{"compound": "C16H24I4CuN2", "space_group": "C2", "method": "TPSSh", "total magnetic moment per atom [μ_B/atom]": 0.02}
{"compound": "Ag5Zn2", "space_group": "I4/mmm", "method": "MACE-MPA-0 (machine-learned potential)", "G_Hill [GPa]": 23.56, "VRH Young's modulus [GPa]": 64.18, "elastic constant C11 [GPa]": 118.6, "elastic constant C12 [GPa]": 46.90, "elastic constant C13 [GPa]": 70.55, "elastic constant C33 [GPa]": 85.40}
{"compound": "lanthanum molybdenum oxide La2MoO6", "space_group": "I-42m", "system": "at 6 GPa", "method": "HSE06+BSE", "remark": "doubtful", "lowest direct exciton binding energy [eV]": 1.198}
{"compound": "lanthanum zinc cadmium silicide La6Zn4CdSi", "space_group": "Cmmm", "method": "PBEsol", "lowest zone-center optical phonon frequency (negative if imaginary) [1/cm]": 23.06}
{"compound": "silver copper fluoride Ag3Cu2F7", "space_group": "I4/mmm", "system": "at 16 GPa", "method": "PBEsol", "calculated band gap Eg [eV]": 0.00}
{"compound": "antiperovskite Ti3AlN", "system": "+1.2% uniaxial strain along [001]", "method": "PBEsol", "uniaxial stress (+ tensile, − compressive) [GPa]": 0.223}
{"compound": "In4GaAsSb4", "space_group": "Imm2", "system": "+0.8% biaxial strain in the (001) plane", "method": "SOGGA", "remark": "doubtful", "strain energy per atom [meV/atom]": 0.732}
{"compound": "Lu", "space_group": "P63/mmc", "system": "-0.75% uniaxial strain along [11-20]", "method": "r2SCAN", "mean density of states in a window of roughly ±0.2 eV centred on EF [states/eV per atom]": 1.648, "mean carrier speed at the Fermi energy [10⁵ m/s]": 3.033, "strain energy per atom [meV/atom]": 0.442, "uniaxial stress (+ tensile, − compressive) [GPa]": -0.629}
{"compound": "ScAuAl intermetallic", "space_group": "P-62c", "system": "+1.6% biaxial strain in the (10-10) plane", "method": "LDA", "mean density of states in a window of roughly ±0.4 eV centred on EF [states/eV per atom]": 0.494}
{"compound": "D019 MoCo3", "system": "-3% uniaxial strain along [1-100]", "method": "PBEsol+SOC", "total magnetic moment per atom [μ_B/atom]": 0.18}
{"compound": "Hf2Zr2S7Se", "space_group": "P3m1", "method": "mTASK", "calculated lowest direct band-gap energy E_dir [eV]": 1.856}
{"compound": "Ta2Fe3Co intermetallic", "space_group": "R-3m", "system": "spins parallel", "method": "LDA", "mean density of states in a window of roughly ±0.2 eV centred on EF [states/eV per atom]": 1.292, "spin polarization near the Fermi level [%]": 18.08, "max. atomic spin moment ms [Bohr magnetons]": 0.907}
{"compound": "Zn2SSe", "space_group": "P-4m2", "method": "GW (G0W0@PBE)", "calculated lowest direct band-gap energy E_dir [eV]": 2.650}
{"compound": "Ti2S3Te", "space_group": "P3m1", "system": "at 4 GPa", "method": "r2SCAN+D3(BJ)", "lattice parameter along the a axis [Å]": 3.420, "lattice parameter c [Å]": 11.43, "density [g/cm^3]": 4.582, "mean nearest-neighbour distance [Å]": 2.449, "minimum first-shell coordination distance d_min of S [Å]": 2.356, "d_max from S to its first coordination shell [Å]": 2.416}
{"compound": "Fe5RuPd4 intermetallic", "space_group": "Cmmm", "system": "-3% biaxial strain in the (100) plane", "method": "PBEsol", "mean density of states in a window of roughly ±0.2 eV centred on EF [states/eV per atom]": 0.957, "spin polarization near the Fermi level [%]": -15.26, "max. atomic spin moment ms [Bohr magnetons]": 2.837, "⟨σ∥⟩ (tension positive) [GPa]": -9.425}
{"compound": "Bi3GaS3Te3", "space_group": "Pm", "method": "HSE06", "calculated band gap Eg [eV]": 1.08}
{"compound": "C4H4GaI3N2", "space_group": "P-1", "system": "-0.8% biaxial strain in the (001) plane", "method": "HSE12s+SOC", "calculated band gap Eg [eV]": 3.18}
{"compound": "GaBSi4Sb2", "space_group": "I-4", "method": "PET-MAD-S 1.6 (machine-learned potential)", "lowest zone-center optical phonon frequency (negative if imaginary) [1/cm]": 106.6}
{"compound": "AgZnPS2O2", "space_group": "C2", "method": "r2SCAN", "electron band mass [m_e]": 0.33}
{"compound": "C4H9N", "space_group": "P2_1/c", "method": "rVV10", "electron band mass [m_e]": 1.28}
{"compound": "beryllium nickel silicide BeNi2Si", "space_group": "P4/mmm", "method": "r2SCAN", "compression modulus [GPa]": 207}
{"compound": "Rh2Pt7 intermetallic", "space_group": "P-31m", "method": "PBEsol", "compression modulus [GPa]": 290}
{"compound": "manganese germanide MnGe2", "space_group": "I4/mmm", "method": "HISS", "remark": "doubtful", "cell volume per atom [Å³ per atom]": 17.5}
{"compound": "C5H8NO3PS", "space_group": "P2_1/c", "system": "at 4.5 GPa", "method": "HSE06+D3(BJ)", "lowest zone-center optical phonon frequency (negative if imaginary) [1/cm]": 65.92}
{"compound": "WFe5 intermetallic", "space_group": "P-62m", "method": "PET-OMat-S (machine-learned potential)", "remark": "without LO-TO splitting", "highest phonon wavenumber at q = 0 (without LO–TO splitting) [1/cm]": 253}
{"compound": "Pb2SeTe", "system": "sheet", "method": "HSE06", "calculated band gap Eg [eV]": 1.41}
{"compound": "NbCu3Al intermetallic", "space_group": "Cmcm", "method": "SG4", "cell volume per atom [Å³ per atom]": 13.3}
{"compound": "orthorhombic AgCNS", "space_group": "Pnnm", "method": "MACE-MPA-0 (machine-learned potential)", "cell volume per atom [Å³ per atom]": 21.7, "observed": "volume 20.16 Å³/atom (diffraction)"}
{"compound": "Ba5SrLa2Cd8 intermetallic", "space_group": "I4/mmm", "method": "HSE06", "mean density of states in a window of roughly ±0.4 eV centred on EF [states/eV per atom]": 0.745}
{"compound": "Ti2Co3NiSiGe3", "space_group": "P1", "system": "+1% uniaxial strain along [100]", "method": "MACE-MPA-0 (machine-learned potential)", "cell volume per atom [Å³ per atom]": 13.9}
{"compound": "stannite Cu2ZnSiTe4", "method": "HSE06", "calculated lowest direct band-gap energy E_dir [eV]": 1.175, "observed": "band gap 1.47 eV (tetragonal)"}
{"compound": "lutetium sulfide LuS2", "space_group": "C2/m", "method": "PBEsol", "compression modulus [GPa]": 80}